DFT results

B2Os (P63/mmc, hexagonal) / r2SCAN / cell volume per atom: 9 Å^3/atom [experimental value: B2Os (Pmmn): volume = 9.14 Å³/atom (diffraction)]